First-principles data

- rock-salt GaN: HSE06 formation enthalpy -0.08 eV/atom; vs expt.: GaN (P63mc): formation enthalpy = -130 kJ/mol (a quantity whose measured values have been debated)
- ScRh3H2 [R3m, No. 160]: isotropic Eliashberg theory in PBEsol superconducting transition temperature from isotropic Eliashberg theory 0.0 K
- Sn8P7S(311) slab [Fm-3m, No. 225]: r2SCAN E_surf 0.48 J m-2
- Cs2GaBiH2 [Imm2]: G0W0 with spin-orbit coupling computed energy band gap 2.00 eV
- SrTi2SnO6 [R3m]: HSE06 computed minimum vertical gap between the valence and conduction bands 2.75 eV
- RaBiO2Br [C2/m]: DD-r2SCANH with spin-orbit coupling computed energy band gap 5.29 eV
- MnOs [P4/mmm, No. 123]: PBEsol crystallographic density D_x 16.17 g/cc, DOS at the Fermi level 0.87 per eV per atom
- ScRuAs [P-62m, No. 189]: r2SCAN formation enthalpy -1.06 eV/atom
- RbZn2ScS4 [P-3m1, No. 164], temperature: 300: Boltzmann equation in PET-MAD, on a structure that the potential relaxed and DFT didn't average κ_L at 300 K (MLIP, BTE) 5.99 W/m-K, lattice thermal conductivity along the most conductive direction at 300 K from the Boltzmann transport equation with a machine-learned potential 7.26 W/m-K, lowest principal lattice thermal conductivity (LTC) at 300 K from a phonon BTE calculation with a machine learning potential (MLP) 3.43 W/m-K, κ_L,max/κ_L,min at 300 K (MLIP, BTE) 2.12, MLIP-BTE average κ_lat at 300 K with no isotope scattering 6.11 W/m-K, mode-averaged relative phonon linewidth ⟨Γ/ω⟩ (MLFF + BTE, 300 K) 1.8 %
- BaPtSi [P6_3/mmc, No. 194]: r2SCAN, for the best-conducting or the mean polarisation lowest plasmon energy for the electric field along the most conductive direction or averaged over directions 11.56 eV
- BaSrCu2 [P-6m2]: r2SCAN lowest principal value of ρ_e-ph at 300 K from the r2SCAN functional 28.25 μΩ cm, resistivity ratio of the least conductive to the most conductive direction at the r2SCAN level 1.08, electrical resistivity due to phonon scattering at 77 K, calculated with Ziman's formula and the r2SCAN functional 6.03 μΩ cm, temperature coefficient of the phonon-limited resistivity at 300 K in r2SCAN 0.344 % per K, Drude relaxation time at 300 K (r2SCAN) 19.5 fs, intraband plasma energy at the r2SCAN level 2.94 eV
- RbLiS [P4/nmm, No. 129]: the Bethe-Salpeter equation (on r2SCAN's bands) BSE binding energy of the lowest singlet exciton 0.388 eV, energy offset ΔE of the lowest optically bright exciton from the lowest singlet state 0.000 meV, total oscillator strength of the lowest bright exciton 2.06 per nm³, oscillator strength of the first bright exciton along its strongest polarization direction 3.1 per nm³, singlet–triplet exchange splitting of the lowest exciton 43.6 meV
- BaPd2Ge [P6_3/mmc, No. 194]: PBEsol resistivity ρ at 300 K 20.0 μΩ cm
- Rb2ZnI4 [P2_1/m, No. 11]: r2SCAN+rVV10 net spin moment 0.00 μB/atom
- Sr(OH)2·H2O [Pmc2_1, No. 26]: r2SCAN volume per atom 9.3 Å³ per atom
- Lu4RuIr [P4/mmm, No. 123]: r2SCAN net spin moment 0.00 μB/atom